{"formula": "InSc4N5", "sg": "I4/m", "xc": "r2SCAN", "atomic volume [A^3/atom]": 11.7}
{"formula": "TaNi6As", "sg": "#123", "xc": "PBEsol", "atomic volume [A^3/atom]": 11.5}
{"formula": "Ca2NiO4", "sg": "#139", "case": "spin polarisation off", "xc": "r2SCAN", "a-axis length [Å]": 3.688, "cell parameter along the c axis [Å]": 11.69, "crystallographic density D_x [g/cm³]": 4.237, "nearest-neighbor distance averaged over all atoms [Å]": 1.987}
{"formula": "Ti2Si", "sg": "#140", "xc": "MS-B86bl", "formation energy per atom [eV atom⁻¹]": -0.67}
{"formula": "Zr8C4O", "sg": "P-4m2", "case": "+1% biaxial strain in the (001) plane", "xc": "SevenNet-0 (machine-learned potential)", "strain energy per atom [meV atom⁻¹]": 3.098, "direction-averaged in-plane stress σ_ip (positive for tension) [GPa]": 3.147}
{"formula": "ZnPbTe2", "sg": "#123", "xc": "SG4", "softest optical mode frequency at q = 0 (negative if unstable) [cm⁻¹]": -68.47}
{"formula": "Ga3BP4", "sg": "#121", "case": "P = 6 GPa", "xc": "GLLB-SC", "direction-averaged hole mass m_h (harmonic mean) [m_0]": 0.281}
{"formula": "SiBr4", "sg": "I-43m", "xc": "rev-vdW-DF2", "conduction-band effective mass [m_0]": 1.25}
{"formula": "PbSiTeO6", "sg": "#188", "xc": "r2SCAN", "calculated minimum direct band gap [eV]": 3.254}
{"formula": "Fe7Ru", "sg": "#225", "xc": "OFR2", "magnetic moment [μB per atom]": 2.41}
{"formula": "Ba3SrRh2O9", "sg": "#164", "case": "P = 1.5 GPa", "xc": "HSE06", "maximum site-projected spin moment [μ_B]": 1.192}
{"formula": "Sr2Ag2SeTeF2", "sg": "Cmm2", "xc": "SevenNet-0 (machine-learned potential)", "VRH shear modulus G [GPa]": 16.11, "isotropic Young's modulus in the Voigt–Reuss–Hill (VRH) scheme [GPa]": 43.42, "frequency of the highest optical mode at Γ in the computed cell [cm⁻¹]": 268.1, "energy relative to the ordered P4mm structure [meV atom⁻¹]": 2.772, "Voigt-Reuss-Hill Poisson ratio ν_VRH": 0.347, "polycrystalline longitudinal sound velocity [km s⁻¹]": 3.391}
{"formula": "Hf2TaS5Te", "sg": "#156", "case": "+1.6% (0001) biaxial strain", "xc": "rVV10", "remark": "doubtful", "strain energy per atom [meV atom⁻¹]": 5.470}
{"formula": "Co3CuAl4", "sg": "#156", "xc": "r2SCAN+rVV10", "density of states within about 0.2 eV of the Fermi energy [states/eV per atom]": 0.414, "degree of spin polarisation around E_F [%]": -27.07, "maximum site-projected spin moment [μ_B]": 1.837}
{"formula": "CuV3O8", "sg": "#12", "case": "+1% (010) biaxial strain", "xc": "LDA", "remark": "doubtful: the result may have an error that comes from the set-up or the analysis", "magnetic moment [μB per atom]": 0.00}
{"formula": "C17H15NO4", "sg": "#1", "case": "+2% (001) biaxial strain", "xc": "rVV10", "remark": "doubtful: the result may have an error that comes from the set-up or the analysis", "longest center-to-vertex distance in the C coordination polyhedron [Å]": 1.519}
{"formula": "Ti3TaRu3Co", "sg": "P4mm", "xc": "MACE-MPA-0 (machine-learned potential)", "remark": "without LO-TO splitting", "maximum zone-center phonon frequency (no LO-TO splitting) [cm⁻¹]": 326}
{"formula": "ordered GaTe0.25Se0.25S0.5", "sg": "#1", "xc": "HSE06+D3", "calculated minimum direct band gap [eV]": 1.907}
{"formula": "Ba3Cd2P4", "sg": "#12", "xc": "HSE06", "density of states within about 0.2 eV of the Fermi energy [states/eV per atom]": 0.216}
{"formula": "MoInO2", "sg": "#166", "xc": "PBEsol", "formation energy per atom [eV atom⁻¹]": -1.36}
{"formula": "Lu2NbVO8", "sg": "#119", "xc": "MACE-MPA-0 (machine-learned potential)", "atomic volume [A^3/atom]": 13.8}
{"formula": "TiAgGa", "sg": "#194", "case": "+0.5% (0001) biaxial strain", "xc": "PBEsol+DMFT", "highest long-lived on-site d-electron moment in the paramagnetic (PM) phase [μ_B]": 0.427, "maximum equal-time d-shell moment [μ_B]": 1.717, "mass enhancement m*/m": 1.352}
{"formula": "K2BaIrO5", "sg": "#71", "case": "P = 8 GPa", "xc": "r2SCAN", "atomic volume [A^3/atom]": 14.6}
{"formula": "Cs2InCl5", "sg": "#123", "xc": "PBEsol", "atomic volume [A^3/atom]": 34.8}
{"formula": "NaSr2Fe2N3", "sg": "#15", "case": "-3% [100] uniaxial strain", "xc": "r2SCAN", "remark": "doubtful", "direction-averaged hole mass m_h (harmonic mean) [m_0]": 1.224}
{"formula": "MoPt2", "sg": "#71", "case": "-1% (010) biaxial strain", "expt.": "unstrained MoPt2 (Immm): volume 15.06 Å³/atom (diffraction)", "xc": "MS-PBEl", "atomic volume [A^3/atom]": 14.7}
{"formula": "cubic CaSiO3 perovskite", "sg": "#221", "case": "P = 9 GPa", "xc": "r2SCAN", "conduction-band effective mass [m_0]": 0.40}
{"formula": "IrRh6Cd", "sg": "#123", "case": "using the IrRh6Zn cell parameters", "xc": "PBEsol", "remark": "doubtful: the average over energy may be far from the value at the Fermi level itself, and can even change the other way", "density of states within about 0.2 eV of the Fermi energy [states/eV per atom]": 0.998}
{"formula": "alamosite (PbSiO3)", "xc": "SCAN+rVV10", "calculated minimum direct band gap [eV]": 3.335}
{"formula": "TlBiF6", "sg": "#148", "xc": "TM", "conduction-band effective mass [m_0]": 1.46}
{"formula": "Ca2LaYIn4Si4", "sg": "#12", "xc": "r2SCAN+SOC", "remark": "doubtful: it includes the strain energy of another functional's geometry", "formation energy per atom [eV atom⁻¹]": -0.42}
{"formula": "Tl2SnSeTe", "sg": "#11", "xc": "HSE06", "calculated minimum direct band gap [eV]": 0.942, "median optical transition energy [eV]": 2.949}